Simulation summary

Within DD-RSH-CAM, Be3Mg2CdSe6 [C2] is found to have a computed Eg of 3.92 eV. C2 Cl1 N1 O1 [P-1, no. 2] (at 3 GPa) was studied in PET-OMAD-S+D3(BJ) (machine-learned potential), where its average volume per atom equals 13.6 Å³ per atom. Within AM05, Ca2 N2 Sr1 [P-3m1, no. 164] is found to have a direction-averaged hole mass mh (harmonic mean) of 1.437 m_e. Within PBEsol, Mg3V2O8 (magnesium orthovanadate) [Cmce, no. 64] (+1% biaxial strain in the (100) plane) (remark: without LO-TO splitting) is found to have a maximum zone-center phonon frequency (no LO-TO splitting) of 907 cm-1. CdHg4SeTe4 [R3m] (+3% biaxial strain in the (11-20) plane) was studied in HSE12s, where its average volume per atom equals 35.3 Å³ per atom. Within LDA, zinc-blende gallium(III) arsenide (+2.4% uniaxial strain along [111]) is found to have an average volume per atom of 22.8 Å³ per atom. Measurements on unstrained GaAs (F-43m) find a volume of 22.59 Å³/atom (diffraction). Within MACE-MPA-0 (machine-learned potential), Co5Ir [C2/m] is found to have a shear modulus (VRH average) of 117.7 GPa, a Hill Young's modulus EH of 299.4 GPa, a Poisson's ratio from the Hill-averaged bulk and shear moduli of 0.272, a longitudinal wave velocity of the polycrystalline aggregate of 5.719 km s⁻¹, a transverse sound velocity vt of the polycrystalline aggregate of 3.199 km s⁻¹ and a Debye temperature derived from elastic moduli of 466.7 K. chalcopyrite copper aluminum telluride (+3% biaxial strain in the (100) plane) was studied in r2SCAN, where its min. optical phonon freq. at Γ (imag. as negative) equals 62.80 cm-1. Within PBEsol, LiGeP [P3m1] is found to have a bulk modulus of 42 GPa. Within v2-sregTM, Fe2AlGa3O8 [R-3m] (remark: not the ground state) is found to have an average DOS within approximately ±0.4 eV of the Fermi level of 0.389 states/eV per atom, an electron spin polarization in an energy window around EF of -99.36 % and a largest single-site spin moment (m_max) of 3.519 μB. Within HSE06, Cu1 La1 Mg1 [P-62m, no. 189] is found to have an average DOS within approximately ±0.2 eV of the Fermi level of 0.699 states/eV per atom. Si4Ge3Sn [Cm] (-2% biaxial strain in the (001) plane) was studied in PBEsol, where its min. optical phonon freq. at Γ (imag. as negative) equals -28.17 cm-1. In5 Mg1 Ni4 Sn2 [P-42m, no. 111] was studied in LDA, where its average volume per atom equals 18.6 Å³ per atom. Within SevenNet-l3i5 (machine-learned potential), VCrW [I4mm] is found to have a c44 of 44.87 GPa, a Poisson's ratio from the Hill-averaged bulk and shear moduli of 0.401, a longitudinal wave velocity of the polycrystalline aggregate of 4.965 km s⁻¹, a transverse sound velocity vt of the polycrystalline aggregate of 2.016 km s⁻¹ and a Debye temperature derived from elastic moduli of 284.6 K. Within PBEsol0+SOC, Ag1 Li1 O4 Rb2 Th1 [Cm, no. 8] is found to have an average volume per atom of 17.1 Å³ per atom. Within PBEsol, GaB2P3 [Imm2] is found to have a direction-averaged hole mass mh (harmonic mean) of 0.277 m_e, a shear modulus (VRH average) of 104.1 GPa, a Hill Young's modulus EH of 247.7 GPa, a Poisson's ratio from the Hill-averaged bulk and shear moduli of 0.190 and an empirically estimated Vickers hardness of 15.72 GPa.